monoclinic HgAg₂GeSe₃Te [Cm, monoclinic] / r2SCAN / E_f: -0.21 eV per atom
stannite CdCu₂SiTe₄ / PBEsol / E_f: -0.14 eV per atom
orthorhombic GaInLu₃N₅ [Imm2, orthorhombic] / HSE06 / E_f: -1.04 eV per atom
monoclinic Na₄KRbH₆ [C2/m, monoclinic] / MACE-MPA-0 (machine-learned potential) / E_f: -0.23 eV per atom
LiSr2LaSe4 [P2/m] / r2SCAN+SOC / E_f: -2.15 eV per atom
hexagonal lanthanum indium oxide (LaInO₃) [P6₃/mmc, hexagonal] / GAM (remark: doubtful: it includes the strain energy of another functional's geometry) / E_f: -2.27 eV per atom
hexagonal AlGa₂Zr₆ [P6̄2m, hexagonal] / PET-OMAD-S (machine-learned potential) / E_f: -0.39 eV per atom
Ti3Zn2Si [P4/mmm] / PET-OMat-S (machine-learned potential) / E_f: -0.33 eV per atom
rhombohedral InTiSeS [R3m, rhombohedral] / BEEF-vdW / E_f: -0.95 eV per atom
monoclinic Sc₃In₂P₄N [Cm, monoclinic] / PET-OMAD-S (machine-learned potential) / E_f: -0.83 eV per atom
cubic Sc₄CaSrO₈ [F4̄3m, cubic] / r2SCAN+D3(BJ)-ATM / E_f: -3.67 eV per atom
rhombohedral caesium azide (CsN₃) [R3̄m, rhombohedral] / PET-MAD-S 1.6 (machine-learned potential) / E_f: -0.22 eV per atom; vs experimental value: CsN3 (I4/mcm): formation enthalpy -9.915 kJ/mol, or -0.02569 eV/atom (thermochemical measurement)
TaNb2Au6Ga3 [Cmmm] / r2SCAN / E_f: -0.10 eV per atom
cubic PdLaSb [F4̄3m, cubic] / RPA@r2SCAN / E_f: -1.20 eV per atom
orthorhombic Zn₄BeSe₃Te₂ [Imm2, orthorhombic] / PET-OMat-S (machine-learned potential) / E_f: -0.58 eV per atom
tetragonal red copper oxide (Cu₂O) [P4₃2₁2, tetragonal] / PBEsol / E_f: -0.23 eV per atom; vs experimental value: Cu2O (cuprite, Pn-3m): formation enthalpy -170 kJ/mol
trigonal GaGeP [P3m1, trigonal] / HSE06 / E_f: -0.31 eV per atom
tetragonal CrMoN [P4/nmm, tetragonal] / HSE06 / E_f: 0.07 eV per atom
trigonal Bi₃Sb₂Te [P3̄m1, trigonal] / r2SCAN / E_f: -0.01 eV per atom
Rh2InSn3 [Fmm2] / WC (remark: doubtful: it includes the strain energy of another functional's geometry) / E_f: -0.43 eV per atom
rhombohedral HgGeO₃ [R3̄c, rhombohedral] / MACE-MPA-0 (machine-learned potential) / E_f: -1.07 eV per atom
TiBiS2 [P-6m2] / HSE06 / E_f: -1.05 eV per atom
trigonal Al₂VTi₃C₂ [P3m1, trigonal] / HSE06 / E_f: -0.80 eV per atom
Ca2AlBiO6 [R3] / MS-PBEl / E_f: -2.23 eV per atom